Calculated properties

We ran r2SCAN on HfTaC2 [R-3m, rhombohedral] and found that its modulus of rigidity (G) is 223 GPa and its elastic modulus is 532 GPa. Experiment gives HfTaC2 (alloy, Fm-3m) a Young's modulus of 523.8 GPa. When BiSbTe2S [R3m, rhombohedral] is calculated with r2SCAN+rVV10 (remark: without spin-orbit coupling), the computed energy band gap is 0.46 eV. When MnFeGa2 [I4/mmm, tetragonal] is calculated with r2SCAN+rVV10, the maximum local moment m_max is 3.40 μB, the magnetization is 0.00 T, the magnitude of the spin polarization at the Fermi level is 0.00 % and the magnetic energy difference ΔE = E_other − E_FM (lowest-energy other order) is -39 meV per magnetic atom. We ran r2SCAN on CsCl-type PdCu and found that its modulus of rigidity (G) is 50 GPa and its elastic modulus is 137 GPa. We ran evGW0 from r2SCAN on ordered Ga0.25Al0.75As [P-43m, cubic] and found that its smallest direct gap from eigenvalue self-consistent GW0 is 2.42 eV. In experiments on Ga0.25Al0.75As (alloy, F-43m), the smallest direct gap is 2.42 eV (300 K, Schottky barrier photoresponse). When the (001) surface plane of Y5GaTe4 [I4/m, tetragonal] is calculated with r2SCAN+rVV10, the specific surface energy is 0.66 J/m^2. When Yb2V2O7 [Fd-3m] is calculated with r2SCAN, the net magnetization is 0.00 Bohr magnetons per atom. Measurements on it find a net moment of 0.482 μB/atom (give or take 0.1, at 4.2 K, by bulk magnetic measurements). We ran r2SCAN on MnNi4Al3 [R-3m, rhombohedral] and found that its mass per unit volume is 6.50 g/cm³, its ΔE vs. competing phases is 8 meV per atom, its atomisation energy per atom is 4.65 eV per atom and its DOS at the Fermi level is 0.56 per eV per atom. When beta-TaON is calculated with r2SCAN+rVV10, the mass per unit volume is 11.02 g/cm³, the ΔE vs. competing phases is -81 meV per atom and the atomisation energy per atom is 7.57 eV per atom. We ran AMSET without the carriers' screening of phonons (r2SCAN's bands fitted to HSE06's, with spin-orbit coupling) on skutterudite Sn3Ir2S3 [R-3, rhombohedral] and found that its POP share of the total hole scattering rate at 600 K (pure crystal) is 99 %, its best-to-worst-axis S²σ ratio at 600 K from AMSET, at the hole concentration that maximises the best-axis S²σ is 1.2, its peak thermoelectric power factor (PF) for holes along the most favorable axis calculated with AMSET at 600 K is 8.8 μW/(cm K²), its p-type conductivity at p = 10¹⁹ cm⁻³ and 600 K (AMSET) is 181 S/cm and its hole drift mobility μ computed using AMSET at a carrier density of 10¹⁹ cm⁻³ and 600 K is 113 cm²/Vs. We ran perturbation theory (r2SCAN) on CsSb2S4 [P-1] and found that its ion-clamped dielectric constant passed to AMSET is 6.9. We ran r2SCAN on the (113) surface plane of Mg6Pd [Cmcm, orthorhombic] and found that its work function Φ is 3.69 eV.